PBE+U predicts that MnCr2Li6F18 (P-3m1, #164) has an enthalpy of formation of -2.91 eV/atom.
PET-MAD-S 1.6 (machine-learned potential) gives CSi3 (P-4m2) a cell volume per atom of 14.5 Å3/atom.
PBE gives Li3CsO2 (P-3m1, #164) a lowest ω_opt(Γ) (< 0 if imaginary) of -46.44 1/cm.
As measured, HgSe (F-43m) has a volume of 28.07 Å³/atom (diffraction). PET-OMAD-S (machine-learned potential) predicts that zinc-blende mercury selenide (F-43m, #216) has a cell volume per atom of 28.8 Å3/atom.
PBE gives zinc-blende gallium nitride (F-43m, #216) (remark: doubtful: it includes the strain energy of another functional's geometry) an E − EWZ of 5.22 meV atom⁻¹.
r2SCAN predicts that BiTlSe2 (R-3m) has a lowest ω_opt(Γ) (< 0 if imaginary) of 40.35 1/cm.
r²SCAN+D3(BJ)-ATM gives HfMgSi2O7 (C2, #5) an electron effective mass m* of 0.73 m_e.
PBEsol predicts that Al2InSc3N6 (Cm, #8) (-0.75% biaxial strain parallel to (001)) has a computed direct gap Eg,dir of 1.188 eV.
SevenNet-0 (machine-learned potential) predicts that cotunnite-type strontium hydride (Pnma, #62) (ε_biax = -3.6% in the (001) plane, all other strains zero) has a strain energy per atom of 11.14 meV atom⁻¹ and a mean in-plane normal stress in the tension-positive convention of -3.581 GPa.
PW91 gives Na3As (sodium arsenide) (Fm-3m, #225) a lowest ω_opt(Γ) (< 0 if imaginary) of 75.48 1/cm.
PBEsol predicts that Ti4C3N (Pm-3m) has a lowest ω_opt(Γ) (< 0 if imaginary) of 295.1 1/cm.
In experiments on ZrS (Fm-3m), the band gap is 0 eV (NaCl type, a metal, no gap). HSE06 gives rock-salt zirconium monosulfide a computed E_gap of 0.00 eV.
GLLB-SC gives Al2GaInP4 (P-42m, #111) ([001] axis strained uniaxially by -2.4%) a computed direct gap Eg,dir of 2.627 eV.
PBE gives AlGaIn2O6 (Cm, #8) (ε_biax = +1% in the (100) plane, all other strains zero) a strain energy per atom of 1.819 meV atom⁻¹ and a mean in-plane normal stress in the tension-positive convention of 2.739 GPa.
SevenNet-l3i5 (machine-learned potential) predicts that Ag6CS (P-6m2, #187) has a lowest ω_opt(Γ) (< 0 if imaginary) of -136.2 1/cm.
r2SCAN gives BeZnO2 (P3m1) (-1.5% uniaxial strain along [1-100]) a computed E_gap of 2.63 eV.
In the lab, LiCl (Fm-3m) shows a highest zone-centre phonon of 201 cm⁻¹ (film, far-infrared transmission). PBEsol gives rock-salt LiCl (Fm-3m) (+2% biaxial strain in the (001) plane, other dimensions held) (remark: without LO-TO splitting) a top zone-centre optical mode of 211 1/cm.
PBE+U predicts that La4MnFe3O12 (P-1) has a cell volume per atom of 12.5 Å3/atom.
revPBE predicts that B4SbAs2P (P-42m) has a directional harmonic mean hole mass ⟨1/mh*⟩⁻¹ of 0.245 m_e.
SevenNet-l3i5 (machine-learned potential) predicts that a sheet of MnBiSbTe4 has an enthalpy of formation of -0.15 eV/atom.
Experimentally, La (P63/mmc) has a Poisson's ratio of 0.28 (α, 298 K), a longitudinal speed of sound of 2770 m/s (α) and a transverse speed of sound of 1.486 km/s (293 K). r2SCAN gives dhcp lanthanum (P63/mmc, #194) (P63/mmc symmetry prior to optimization) an elastic stiffness coefficient c33 of 50.02 GPa, an elastic stiffness coefficient c44 of 12.11 GPa, an energy relative to hcp of -31.13 meV atom⁻¹, a Poisson's ratio νH in the Hill approximation of 0.253, a vL (polycrystal) of 2.610 km/s and a polycrystalline transverse sound velocity of 1.502 km/s.
When unstrained SiC (3C, F-43m) is measured, the hole mass is 0.45 m_e. vdW-DF-cx gives 3C-silicon carbide (F-43m, #216) (uniaxial ε_[001] = -1.5%, ε⊥ = 0) a directional harmonic mean hole mass ⟨1/mh*⟩⁻¹ of 0.502 m_e, a strain energy per atom of 2.860 meV atom⁻¹ and a tension-positive uniaxial stress of -5.755 GPa.
r²SCAN0 gives SnSiO4 (F-43m, #216) (2 GPa) a computed E_gap of 6.25 eV.
r2SCAN predicts that NbVO4 (Cmmm, #65) (collinear AFM, moments changing sign from one (010) plane to the next) (remark: doubtful: it includes the strain energy of another functional's geometry) has an energy relative to the ferromagnetically initialized configuration of 28.74 meV per V atom.
PBEsol predicts that Mg3ZnO4 (Pm-3m) (+1.5% shear strain between [001] and [110]) (remark: doubtful) has a directional harmonic mean hole mass ⟨1/mh*⟩⁻¹ of 0.941 m_e.
PBE predicts that pseudobrookite-type magnesium dititanate (+0.5% biaxial strain parallel to (001)) has a strain energy per atom of 0.535 meV atom⁻¹ and a mean in-plane normal stress in the tension-positive convention of 1.739 GPa.
PET-OMat-S (machine-learned potential) predicts that Sn5Ge5Si6 (Cm, #8) has a lowest ω_opt(Γ) (< 0 if imaginary) of 31.62 1/cm.
PBE gives CuAu-ordered Ga2SbAs (P-4m2) a lowest ω_opt(Γ) (< 0 if imaginary) of 59.98 1/cm.
BLYP gives ZrHfN2 (P4/mmm, #123) ([110] axis strained uniaxially by -0.5%) a N(E) within ~0.2 eV of EF of 0.334 states/eV per atom, an average band velocity magnitude at EF of 9.551 10⁵ m/s, a strain energy per atom of 0.470 meV atom⁻¹ and a tension-positive uniaxial stress of -2.374 GPa.
PBEsol gives TiSi (titanium monosilicide) (Cmmm, #65) a cell volume per atom of 14.1 Å3/atom.
In the lab, ZnGd (Pm-3m) at ambient pressure shows a volume of 23.68 Å³/atom (diffraction). PBE gives CsCl-type ZnGd (4 GPa) a cell volume per atom of 22.0 Å3/atom.
r²SCAN+rVV10 gives Al8Te4Se3S (P3m1, #156) a computed direct gap Eg,dir of 1.626 eV.